Simulation summary

crystal, space group, case, theory, result, lab value
BiSbAs2O10, P-1, -1% biaxial strain in the (100) plane, GGA-PBE, longest Bi bond length in the first coordination shell 2.179 Å; out-of-plane strain ε⊥ for the (100) orientation 0.508 %, -
half-Heusler ScNiBi, F-43m, -, GGA-PBEsol, crystallographic density Dx 8.855 g/cm³; mean nearest-neighbour (NN) spacing 2.670 Å; a-axis lattice constant 6.167 Å; average distance from the Sc site to its 4 nearest neighbors 2.670 Å, "a = 6.19 Å (half-Heusler (MgAgAs type), single crystal, X-ray diffraction)"